crystal, symmetry, system, method, result, experiment
cubic CsPbCl3, No. 221, -, revTPSS, effective isotropic shear modulus μ 9.47 GPa; Young's modulus of a randomly oriented polycrystal 24.9 GPa; isotropic Poisson ratio ν 0.314; stiffness matrix element C11 52.1 GPa; stiffness matrix element C12 7.3 GPa; stiffness matrix element C13 7.3 GPa, "shear modulus 5.67 GPa (cubic perovskite, 323 K, Hill average of single-crystal constants, pulse ultrasonic elastic constants), Poisson's ratio 0.373 (cubic perovskite, single crystal, 323 K, isotropic Hill average from single-crystal elastic constants, ultrasonic pulse)"
Ba2GdInSe5, No. 36, -, rev-vdW-DF2, cell parameter a 4.298 Å; lattice constant b 18.835 Å; unit-cell parameter c 13.280 Å, "a = 4.269, b = 18.79, c = 13.269 Å (153 K, diffraction, on the paper's own axes)"
cubic KMnF3, -, -, revPBE, stiffness matrix element C33 85.7 GPa; stiffness matrix element C44 23.2 GPa; stiffness matrix element C66 23.2 GPa, "C44 25.6 GPa (cubic, single crystal, Brillouin scattering)"
BaCu2GeS4, No. 152, -, PBE0, ΔE_f -0.99 eV/atom, -
HfRh3, Pm-3m, -, HSE06+D3, Debye characteristic temperature 454 K, "Debye temperature 400 K (calorimetric, annealed 3 h at 1700 C)"
BiTeI, No. 156, -, rVV10, cell volume per atom 39.4 Å^3/atom, -
rock-salt SnTe, No. 225, -, r2SCANh, cell volume per atom 32.3 Å^3/atom, volume 31.45 Å³/atom (diffraction)
chalcopyrite ZnSiAs2, No. 122, -, PBE, ΔE_f -0.20 eV/atom, formation enthalpy -92.9 kJ/mol
half-Heusler TiNiSb, -, using the r²SCAN-relaxed structure, TASK, calculated band-gap energy 0.00 eV, -
cubic perovskite LiBaF3, -, -, r2SCAN0, ΔE_f -3.88 eV/atom, -
Bi12GeO20, No. 197, -, PBEsol, cell parameter a 10.122 Å, a = 10.145 Å
cubic SrF2, Fm-3m, -, "MACE-MPA-0 (a learned potential that was trained on PBE), at its own relaxed structure and not DFT's", cell volume per atom 17.0 Å^3/atom, volume 16.26 Å³/atom (diffraction)